Computed values

cubic CdO in F-43m, neutral Cd vacancy defect, periodic cell with 32 atoms by DFT (PBE) => total magnetic moment per cell 1.992 μ_B, maximum atom-resolved spin moment 0.277 μ_B
Ga2TeSe in P3m1, sheet, 1 layer by HSE06@PBE => computed min. direct gap 1.921 eV; vs experiment: GaTe0.5Se0.5 (alloy, monoclinic, C2/m): band gap = 1.8 eV (nanostructure, photoluminescence)